Computed values

At the r²SCAN level, a (11-20)-oriented ordered Ga<sub>0.4</sub>Al<sub>0.6</sub>As surface (Cm, #8) (film thickness 6.0 Å) shows a calculated E<sub>g</sub>^dir of 0.739 eV.
Experimentally, CNb (Fm-3m) has a mean surface energy of 2.35 J/m². According to GGA-PBE, a (10-10)-oriented CNb surface (P6<sub>3</sub>/mmc, #194) (film thickness 5.4 Å) (remark: doubtful: it includes the strain energy of another functional's geometry) has a surface energy γ of 2.42 J/m^2.
Measurements on undoped CSi (4H, P63mc) find a band gap of 3.23 eV (indirect). According to GGA-PBEsol, boron incorporated on the silicon sublattice (site 1 of 2) in 4H-CSi (P6<sub>3</sub>mc, #186) (on 1 of 16 sublattice sites) has a calculated maximum bandgap in the neighbourhood of the Fermi energy of 1.967 eV and a calculated HOMO-LUMO gap of 0.000 eV.
In the lab, undoped Ba2ZrTiO6 (alloy, Pm-3m) shows a band gap of 3.3 eV (diffuse reflectance). According to WC, a neutral O vacancy (next to 1 Ti) in Ba2ZrTiO6 (P4mm) (30-atom cell) (remark: doubtful: the moment doesn't fit the electron count, so bands are partly filled on this k-mesh) has a calculated maximum bandgap in the neighbourhood of the Fermi energy of 2.312 eV and a calculated HOMO-LUMO gap of 0.000 eV.
According to MS2, a sheet of AuBr (P42/ncm) (2 layers) has a direction-averaged hole mass m<sub>h</sub> (harmonic mean) of 0.359 mₑ.
According to SevenNet-0 (machine-learned potential), GeSb<sub>2</sub>SeTe<sub>3</sub> (R3m, #160) (remark: doubtful: it includes the strain energy of another functional's geometry) has a ΔE<sub>f</sub> of -0.17 eV/atom.
At the r²SCAN level, Li3LaCSe (P3m1) (remark: doubtful: it includes the strain energy of another functional's geometry) shows a ΔE<sub>f</sub> of -0.71 eV/atom.
At the GGA-PBE level, bismuth incorporated on the tellurium sublattice (site 2 of 3) in ordered MgS<sub>0.25</sub>Te<sub>0.75</sub> (P3m1, #156) (on 1 of 12 sublattice sites) (remark: doubtful: the moment doesn't fit the electron count, so bands are partly filled on this k-mesh) shows a total spin moment per cell of 0.778 μ_B and a maximum spin magnetic moment on a single atom of 0.191 μ_B.
According to rSCAN, a (001)-oriented slab of BrRb (approximately 10 Å thick) has an electron affinity (EA) of 1.23 eV.
According to PET-OMat-S+D3(BJ) (machine-learned potential), a neutral zinc antisite on the scandium site in ordered Sc<sub>2</sub>Mg<sub>0.5</sub>Zn<sub>0.5</sub>S<sub>4</sub> (F-43m, #216) (28-atom supercell, referenced to the pure elements) has a formation enthalpy of 4.80 eV.
At the rSCAN level, ordered AlAs<sub>0.75</sub>P<sub>0.25</sub> (P-43m, #215) shows a calculated E<sub>gap</sub> of 1.71 eV.
At the AM05 level, mercury incorporated on the sodium sublattice in nitratine (NNaO<sub>3</sub>) (R-3c, #167) (on 1 of 8 sublattice sites) shows a total spin moment per cell of 1 μ_B and a maximum spin magnetic moment on a single atom of 0.243 μ_B.
At the WC level, a neutral missing indium atom in 2H-CuInO<sub>2</sub> (cell size N<sub>atoms</sub> = 32) shows a calculated HOMO-LUMO gap of 0.000 eV.
At the PBE+D3(BJ) level, a 2D form of alpha-OSn (P4/nmm, #129) (number of layers: 4) shows a mean NN distance of 2.242 Å, a geometric thickness (center to center of the outermost atoms) of 16.70 Å and an average interlayer spacing of 4.785 Å.
According to GGA-PBEsol, NiIr3 (Pm-3m) has a ΔE<sub>f</sub> of 0.10 eV/atom.
According to GGA-PBEsol, a (11-20)-oriented ordered CdS<sub>0.5</sub>Se<sub>0.5</sub> surface (P3m1, #156) (film thickness 6.4 Å) has an electron affinity (EA) of 4.05 eV.
At the GFN1-xTB (tight binding) level, aluminum incorporated on the tin sublattice in ordered Sn<sub>0.125</sub>Ge<sub>0.875</sub> (Amm2, #38) (on 1 of 4 sublattice sites) shows an electronic DOS in a window of about ±0.4 eV centered on the Fermi energy of 0.126 states/eV per atom.
At the SCAN level, a neutral missing boron atom in B<sub>6</sub>La (Pm-3m, #221) (cell size N<sub>atoms</sub> = 28) shows an electronic DOS in a window of about ±0.4 eV centered on the Fermi energy of 0.160 states/eV per atom.
According to HSE06, the (010) surface of AuAlC2N4 (C2/m) (7.9 Å film) has a calculated E<sub>g</sub>^dir of 3.546 eV.
At the r²SCAN level, a (11-20)-oriented BInP<sub>2</sub> surface (R3m, #160) (film thickness 5.4 Å) shows an electron affinity (EA) of 4.06 eV.
Experimentally, HfO2 (phase not stated) has an electron affinity of 2.7 eV. At the LDA level, a (001)-oriented monoclinic HfO<sub>2</sub> surface (P2<sub>1</sub>/c, #14) (film thickness 10.6 Å) shows an electron affinity (EA) of 3.57 eV.
At the r²SCAN level, a (11-20)-oriented Bi<sub>2</sub>LuPt<sub>2</sub>Sc surface (R3m, #160) (film thickness 4.7 Å) shows an IP of 3.73 eV.
At the r²SCAN level, the (010) surface of MnPd4Zn (P21/m) (8.3 Å film) (remark: not the ground state) shows a net magnetization of 0.82 Bohr magnetons per atom.
At the MACE-MPA-0 (machine-learned potential) level, a neutral missing selenium atom (site 1 of 4) in MoNbSe<sub>8</sub>W<sub>2</sub> (Pmm2, #25) (24-atom supercell, referenced to the pure elements) (remark: doubtful: it includes the strain energy of another functional's geometry) shows a formation enthalpy of 2.40 eV.
At the GGA-PBEsol level, a (100)-oriented ordered NbAs<sub>0.5</sub>P<sub>0.5</sub> surface (Pmm2, #25) (film thickness 15.2 Å) shows a calculated E<sub>gap</sub> of 0.00 eV.
At the PET-OMAD-S (machine-learned potential) level, bismuth incorporated on the tin sublattice in Pb<sub>3</sub>SnTe<sub>4</sub> (R3m, #160) (on 1 of 4 sublattice sites) shows a substitution energy E<sub>sub</sub> of 0.35 eV.
At the GGA-PBEsol level, a (0001)-oriented ilmenite CdO<sub>3</sub>Sn surface (film thickness 15.0 Å) shows a mean NN distance of 2.083 Å, a vertical distance between the film's topmost and bottommost nuclei of 12.89 Å and a shortest nearest-neighbor distance of 2.037 Å.
At the GGA-PBEsol level, a neutral sulfur antisite on the molybdenum site (site 1 of 2) in ordered W<sub>0.5</sub>Mo<sub>0.5</sub>S<sub>1.5</sub>Te<sub>0.5</sub> (P3m1, #156) (cell size N<sub>atoms</sub> = 36) shows a calculated HOMO-LUMO gap of 0.000 eV.
According to SevenNet-l3i5 (machine-learned potential), a (11-20)-oriented MgN<sub>2</sub>Ru surface (R3m, #160) (film thickness 4.9 Å) has a surface energy γ of 0.67 J/m^2.
At the PET-OMat-S (machine-learned potential) level, ordered Ba<sub>0.5</sub>Ca<sub>0.5</sub>Mo<sub>0.5</sub>W<sub>0.5</sub>O<sub>4</sub> (I-4, #82) shows a Θ<sub>D</sub> (elastic) of 286.1 K.
According to GGA-PBE, the neutral hydrogen interstitial in Mn<sub>5</sub>O<sub>8</sub> (C2/m, #12) (cell size N<sub>atoms</sub> = 26) (remark: doubtful: this method may have relaxed the cell to another structure than the given one) has a maximum atomic displacement in the host lattice of 0.299 Å.
At the GGA-PBEsol level, the (010) surface of alpha-PbF2 (Pnma) (5.8 Å film) shows a mean NN distance of 2.365 Å, a vertical distance between the film's topmost and bottommost nuclei of 3.876 Å and a shortest nearest-neighbor distance of 2.291 Å.